DFT results

[DFT-PBEsol] WGeSi(100) surface in Cmcm, #63, 4.6 Å slab (remark: doubtful): average DOS within approximately ±0.2 eV of the Fermi level = 0.867 states/eV per atom
[PET-MAD-S 1.6+D3(BJ) (machine-learned potential)] hexagonal lithium zinc antimonide(101̄0) surface, 7.7 Å slab: specific surface energy = 1.19 J/m2
[DFT-PBEsol] CdMgS2 in P3m1, Ga substituting for Cd, 1 in 9 (remark: doubtful): net spin magnetisation per cell = 0.005 Bohr magnetons, maximum local spin moment = 0.001 Bohr magnetons
[DFT (LDA)] 2H graphite (carbon), two-dimensional structure, layer count 1 (remark: doubtful): WF = 4.55 eV; vs observed: C (graphene, P63/mmc): work function 4.6 eV (monolayer)